First-principles data

The (110) face of zinc selenide (ZnSe) (d_slab = 15.9 Å) was studied in HSE06@PBE, where its conduction band minimum below the vacuum level equals 3.69 eV. Experiment gives the (110) surface of ZnSe (F-43m) an electron affinity of 4.12 eV ((110) face, photoemission ionisation energy minus band gap). Within HSE06@PBE, the (10-10) face of wurtzite gallium arsenide (d_slab = 3.4 Å) is found to have a conduction band minimum below the vacuum level of 3.26 eV. In experiments on GaAs (F-43m), the electron affinity is 4.07 eV (p-type). Within PBE+D3(BJ), the (100) face of low cristobalite (silica) (d_slab = 10.1 Å) (remark: doubtful: it includes the strain energy of another functional's geometry) is found to have a specific surface energy of 2.08 J m⁻². In experiments on SiO2 (amorphous), the mean surface energy is 0.26 J/m² (296 K, total surface energy, anhydrous, heat of solution). Within DFT-PBE, the (100) surface of Ga2PAs (space group C2/m) (13.1 Å film) (remark: doubtful: the gap is so narrow that the bands may be crossed or inverted) is found to have a theoretical minimum direct energy gap of 0.079 eV. Measurements on GaP0.5As0.5 (alloy, F-43m) find a smallest direct gap of 2.04 eV (polycrystal, 1e+17 carriers per cm³, 300 K, electroreflectance). The (110) face of SrAg2 (space group Imma, orthorhombic) (d_slab = 8.0 Å) was studied in DFT-r2SCAN, where its work function Φ equals 3.19 eV. The (100) face of ZrTi5N6 (space group C2/m, monoclinic) (d_slab = 19.5 Å) was studied in PET-OMat-S (machine-learned potential), where its specific surface energy equals 1.36 J m⁻². Within DFT-r2SCAN, the (11-20) face of hcp rhenium (space group P6_3/mmc, hexagonal) (d_slab = 12.4 Å) (remark: doubtful: it includes the strain energy of another functional's geometry) is found to have a specific surface energy of 3.25 J m⁻². Cs2HfTiBr6 (space group P-3m1, trigonal) was studied in DFT-PBEsol, where its ρ_calc equals 5.258 g cm⁻³, its mean nearest-neighbor separation equals 2.887 angstrom, its a-axis length equals 7.828 angstrom, its c-axis lattice parameter equals 5.783 angstrom, its avg. distance from Ti to its 8 NNs equals 2.744 angstrom and its avg. distance from Hf to its 8 NNs equals 2.744 angstrom. Within DFT-r2SCAN, an In substitutional on Ge (In(Ge)) in germanium nitride (Ge3N4) (space group I-43d, cubic) (doped with 16.7% indium) is found to have a theoretical largest spacing between adjacent energy levels near the Fermi level of 1.647 eV and a theoretical energy gap between occupied and unoccupied states of 0.000 eV. The (11-20) face of Al3P2As (space group P3m1, trigonal) (d_slab = 3.9 Å) was studied in DFT (LDA), where its theoretical band-gap energy equals 2.11 eV. The (11-20) surface of MgCdTe2 (space group R3m) (9.3 Å film) was studied in DFT-HSE06, where its IP equals 6.11 eV. The (100) face of rutile chromium dioxide (space group P4_2/mnm, tetragonal) (d_slab = 11.0 Å) was studied in DFT-PBEsol, where its specific surface energy equals 1.13 J m⁻². The (101) face of PtGe4 (space group P4/nbm, tetragonal) (d_slab = 7.6 Å) was studied in DFT-PBEsol, where its work function Φ equals 4.40 eV. Within DFT-PBE, the (11-20) face of La2YLuO6 (space group P3m1, trigonal) (d_slab = 5.7 Å) is found to have an IP of 3.91 eV. Within DFT (LDA), Hf3ZrN4 (space group Imm2, orthorhombic) is found to have an a-axis length of 3.111 angstrom, a lattice constant b of 10.73 angstrom and a c-axis lattice parameter of 5.390 angstrom. Within DFT-PBEsol, tetragonal spinel nickel chromite is found to have an a-axis length of 5.812 angstrom and a c-axis lattice parameter of 8.211 angstrom. In the lab, NiCr2O4 (I41/amd) shows a = 5.834, c = 8.423 Å (polycrystal, X-ray diffraction).